First-principles data

| crystal | space group | case | experiment | theory | remark | result |
|---|---|---|---|---|---|---|
| ScGa$_{2}$N$_{3}$ | P3m1, #156 | - | - | DFT-LDA | - | formation energy per atom -1.1 eV atom⁻¹ |
| KMn$_{2}$As$_{2}$O$_{8}$ | R$\bar{3}$, #148 | - | - | PBE+U | - | atomic volume 16 Å³ per atom |
| TiGeO$_{4}$ | P2$_{1}$/c, #14 | -1.5% uniaxial strain along [100] | - | DFT (PBEsol) | - | lowest zone-center optical phonon frequency (negative if imaginary) 55.03 1/cm; ε$_{∞}$ (isotropic average) 6.203; direction-averaged n(0) 2.491 |
| 4H-silicon carbide | P6$_{3}$mc, #186 | +2.25% biaxial strain in the (0001) plane | - | PET-OMat-S (machine-learned potential) | - | lowest zone-center optical phonon frequency (negative if imaginary) 192.1 1/cm |
| Hf$_{3}$ZrCN$_{3}$ | Amm2, #38 | - | - | DFT (PBE) | - | unit-cell parameter a 3.242 angstrom; b-axis lattice constant 6.494 angstrom; lattice parameter c 9.177 angstrom; crystallographic density D$_{x}$ 11.70 g/cm3; mean nearest-neighbour (NN) spacing 2.274 angstrom |
| CsPbBr$_{2}$Cl | P4/mmm, #123 | - | CsPbBr2Cl (alloy, Pnma): band gap 2.59 eV | GW (G₀W₀@LDA) | - | calculated band gap 2.8 eV |
| WSSe | P$\bar{6}$m2, #187 | -2% biaxial strain in the (0001) plane | - | GFN1-xTB (tight binding) | doubtful | directionally averaged hole effective mass (harmonic mean) 1.191 m0 |
| Cs4MgAs2Cl12 | R-3m | +0.5% biaxial strain in the (10-10) plane | - | DFT (PBEsol) | doubtful | CBM effective mass 0.54 m0 |
| IrAl$_{2}$ | P4/mmm, #123 | - | - | DFT (PBE) | - | unit-cell parameter a 4.285 angstrom; lattice parameter c 2.817 angstrom; crystallographic density D$_{x}$ 7.902 g/cm3; mean nearest-neighbour (NN) spacing 2.564 angstrom |
| LaAl$_{2}$Ge$_{2}$ | P$\bar{3}$m1, #164 | +0.75% biaxial strain in the (0001) plane | unstrained LaAl2Ge2 (P-3m1): volume 22.43 Å³/atom (diffraction) | PET-MAD-S 1.6 (machine-learned potential) | - | atomic volume 23 Å³ per atom |
| V$_{2}$RhCoGe$_{2}$ | Pmn2$_{1}$, #31 | - | - | MACE-MPA-0 (machine-learned potential) | - | atomic volume 14 Å³ per atom |
| ScGaN$_{2}$ | R$\bar{3}$m, #166 | - | - | DFT (PBEsol) | - | lowest zone-center optical phonon frequency (negative if imaginary) 136.6 1/cm; ε$_{∞}$ (isotropic average) 8.978; direction-averaged n(0) 2.996; birefringence (n$_{e}$ − n$_{o}$) -0.060 |
| WMo$_{2}$Si$_{6}$ | C222, #21 | +2% uniaxial strain along [100] | - | DFT (PBEsol) | - | atomic volume 13 Å³ per atom |
| La2PtAuAl6 | Cm | at 1 GPa | - | DFT (PBEsol) | - | unit-cell parameter a 11.58 angstrom; b-axis lattice constant 4.324 angstrom; lattice parameter c 8.659 angstrom; crystallographic density D$_{x}$ 6.866 g/cm3; mean nearest-neighbour (NN) spacing 2.620 angstrom; distance from gold to the closest atom in its first coordination shell 2.484 angstrom |
| LaIn$_{6}$ | P4/nbm, #125 | - | - | DFT (PBEsol) | - | atomic volume 26 Å³ per atom |
| Ni$_{3}$Cu$_{5}$ | P2/m, #10 | -0.75% biaxial strain in the (010) plane | - | DFT (PBE) | doubtful | electronic DOS in a window of about ±0.2 eV centered on the Fermi energy 0.849 states/eV per atom |
| In$_{2}$SeS | Cm, #8 | - | - | PBE+D3(BJ) | - | energy per atom referenced to the P21/m atomic arrangement 0.004 meV per atom |
| Pb$_{2}$SnHg$_{2}$S$_{5}$ | R3m, #160 | - | - | PET-MAD-S 1.6 (machine-learned potential) | - | formation energy per atom -0.4 eV atom⁻¹ |
| Hf$_{4}$In$_{2}$BO | P$\bar{3}$m1, #164 | - | - | PET-OMat-S (machine-learned potential) | without LO-TO splitting | highest optical phonon frequency at Γ 559 1/cm |
| Sc$_{5}$AlN$_{6}$ | C2/m, #12 | -1% biaxial strain in the (001) plane | - | DFT (PBE) | - | unit-cell parameter a 9.825 angstrom; b-axis lattice constant 4.425 angstrom; lattice parameter c 6.300 angstrom; crystallographic density D$_{x}$ 4.282 g/cm3; mean nearest-neighbour (NN) spacing 2.177 angstrom; distance from scandium to the closest atom in its first coordination shell 2.188 angstrom |
| Si$_{2}$CO$_{6}$ | C2, #5 | - | - | revPBE | - | calculated band gap 6.7 eV |
| InC | Fm$\bar{3}$m, #225 | - | - | PET-OMAD-S (machine-learned potential) | - | bulk modulus K 153 GPa |
| Si$_{7}$C | P3m1, #156 | -0.8% uniaxial strain along [11-20] | - | rev-vdW-DF2 | - | calculated band gap 0.0 eV |
| cubic BaCl2 | Fm-3m | - | BaCl2 (monoclinic): refractive index 1.736 (at 589 nm) | DFT (PBE) | - | lowest zone-center optical phonon frequency (negative if imaginary) 116.1 1/cm; ε$_{∞}$ (isotropic average) 2.880; direction-averaged n(0) 1.697; birefringence (n$_{e}$ − n$_{o}$) 0.000 |
| Mg$_{2}$CdO$_{3}$ | Immm, #71 | - | - | SevenNet-l3i5 (machine-learned potential) | - | atomic volume 11 Å³ per atom |
| β-gallium selenide | - | - | smallest direct gap 1.97 eV (powder, diffuse reflectance) | PBEsol+D3(BJ) | - | calculated minimum direct band gap 0.898 eV |
| ScInGa2O6 | Cm | - | - | DFT-LDA | - | calculated band gap 1.8 eV |
| WMo6C7 | Cm | - | - | DFT (PBE) | - | formation energy per atom -0.2 eV atom⁻¹ |
| In$_{2}$GaAlO$_{6}$ | R3, #146 | - | - | SevenNet-0 (machine-learned potential) | - | bulk modulus K 176 GPa |
| Hf$_{3}$Mo$_{2}$CrN$_{6}$ | P3m1, #156 | +2% uniaxial strain along [11-20] | - | DFT (PBEsol) | not the ground state | unit-cell parameter a 2.966 angstrom; lattice parameter c 16.62 angstrom; crystallographic density D$_{x}$ 11.20 g/cm3; mean nearest-neighbour (NN) spacing 2.181 angstrom; distance from hafnium to the closest atom in its first coordination shell 2.208 angstrom; d$_{max}$ from Hf to its first coordination shell 2.276 angstrom |
| Sn$_{2}$GeSiO$_{8}$ | P2/m, #10 | -1% biaxial strain in the (001) plane | - | DFT (PBEsol) | without LO-TO splitting | highest optical phonon frequency at Γ 842 1/cm |
| half-Heusler ScNiSb | - | - | - | DFT (PBEsol) | - | bulk modulus K 115 GPa |